DFT results

Formula & Symmetry & System & expt. & Functional & Remark & Result \\
\hline
InMn$_2$GaO$_6$ & R3 & neutral antisite indium on the manganese sublattice (site 1 of 2), 40-atom cell & - & DFT (PBEsol) & - & total spin moment m$_s$ of the cell 28 μ_B; largest local spin magnetic moment μ$_{spin}$ 3.768 μ_B \\
Y2Au3Ga4Al & C222 & Li substituting for Ga (site 3 of 3), 1 in 12 & - & r2SCAN meta-GGA & - & DOS near E$_F$ (about ±0.4 eV) 0.369 states/eV per atom \\
CeTeCl & P4/nmm & (100) surface plane, 6.6 Å film & - & DFT (PBEsol) & - & work function Φ 4.32 eV \\
LaCo$_2$P$_2$ & P4/nmm & (100) surface plane, 4.0 Å film & - & PET-OMat-S (machine-learned potential) & - & surface formation energy 1.08 J/m2 \\
TaPd & P4/nmm & - & - & r²SCAN+SOC & - & DOS near E$_F$ (about ±0.4 eV) 0.561 states/eV per atom \\
Ru$_2$Pt$_3$ & R$\bar{3}$m & platinum-site gold (next to 12 Pt), 1 in 21 & - & DFT (PBEsol) & - & DOS near E$_F$ (about ±0.4 eV) 1.035 states/eV per atom \\
Hf2Zr4Si3 & Amm2 & - & - & DFT (PBEsol) & - & DOS near E$_F$ (about ±0.4 eV) 0.710 states/eV per atom; isotropic shear modulus μ (Hill approximation) 80.23 GPa; modulus of elasticity (Hill average) 201.8 GPa; highest Γ-point phonon frequency of the simulation cell 413.5 1/cm; alloy formation enthalpy from the P$\bar{6}$2m parent compounds Hf$_2$Si and Zr$_2$Si -24.29 meV atom⁻¹; Voigt-Reuss-Hill Poisson ratio ν$_{VRH}$ 0.257 \\
TiCrMnAl & F$\bar{4}$3m & (110) surface plane, 8.4 Å film & - & DFT-LDA & doubtful: it includes the strain energy of another functional's geometry & surface formation energy 2.57 J/m2 \\
InHBr & C2/m & (001) surface plane, 4.5 Å film & - & HSE03 & doubtful: it includes the strain energy of another functional's geometry & surface formation energy 0.04 J/m2 \\
Rb2LiInF6 & Fm-3m & K substituting for Rb, 1 in 8 & - & DD-r²SCANH & - & theoretical maximum bandgap in the neighbourhood of the Fermi energy 11.32 eV; theoretical gap between the highest occupied and lowest unoccupied levels 11.32 eV \\
Ti$_2$CF$_2$ & - & neutral vacant carbon site in a sheet, 45-atom cell & - & HSE06 hybrid DFT & - & work function Φ 4.40 eV \\
Mg$_2$AuAg & Fm$\bar{3}$m & magnesium-site cadmium, 1 in 16 & - & AM05 & - & DOS near E$_F$ (about ±0.4 eV) 0.274 states/eV per atom \\
YScO$_3$ & R$\bar{3}$ & (10$\bar{1}$1) surface plane, 18.2 Å film & YScO3 (amorphous): band gap 6.0 eV (film) & HSE06 hybrid DFT & - & theoretical bandgap energy 4.34 eV \\
CrNi$_8$ & I4/mmm & nickel-site zinc (next to 1 Cr and 11 Ni), 1 in 24 & - & SevenNet-0 (machine-learned potential) & - & energy of substitution -0.29 eV \\
InSb & P3m1 & Mo substituting for In, 1 in 18 & undoped InSb (zincblende, F-43m): band gap 0.18 eV (298 K) & CAM-B3LYP & doubtful & theoretical maximum bandgap in the neighbourhood of the Fermi energy 1.855 eV; theoretical gap between the highest occupied and lowest unoccupied levels 1.855 eV \\
Pd$_7$Sn$_8$ & P2/m & - & - & DFT (PBEsol) & - & theoretical bandgap energy 0.00 eV \\
Li$_3$PTe$_4$ & Pmn2$_1$ & - & - & SOGGA & - & theoretical bandgap energy 0.83 eV \\
ScPd & - & (110)-oriented slab, about 9 Å thick, with Y for the outermost Sc & - & r2SCAN meta-GGA & - & DOS near E$_F$ (about ±0.2 eV) 0.827 states/eV per atom \\
La$_3$Co & Pnma & (001) surface plane, 16.2 Å film & - & r²SCAN+rVV10 & - & DOS near E$_F$ (about ±0.2 eV) 1.113 states/eV per atom \\
zircon-type ScVO$_4$ & I4$_1$/amd & vanadium-site arsenic, 1 in 8 & undoped ScVO4 (I41/amd): optical gap 3.49 eV (77 K, lowest band of the luminescence excitation spectrum) & HSE03 & - & theoretical maximum bandgap in the neighbourhood of the Fermi energy 4.145 eV; theoretical gap between the highest occupied and lowest unoccupied levels 4.145 eV \\
Ba$_2$Mg$_6$In & C2/m & - & - & r2SCAN meta-GGA & - & DOS near E$_F$ (about ±0.4 eV) 0.572 states/eV per atom \\
Fe$_3$SnGe & - & (10$\bar{1}$1)-oriented slab, about 8 Å thick (on the ordered crystal's own axes), with Os for the outermost Fe & - & HSE06 hybrid DFT & - & theoretical bandgap energy 0.00 eV \\
AgBiSBr2 & Cmcm & Cl substituting for S, 1 in 6 & - & HSE06+D3(BJ) & - & theoretical maximum bandgap in the neighbourhood of the Fermi energy 0.927 eV; theoretical gap between the highest occupied and lowest unoccupied levels 0.000 eV \\
D0a NbNi$_3$ & - & (001) surface plane, 4.5 Å film & - & mTASK & doubtful: the run may have ended in a false, metastable or unconverged electronic or spin state & work function Φ 3.62 eV \\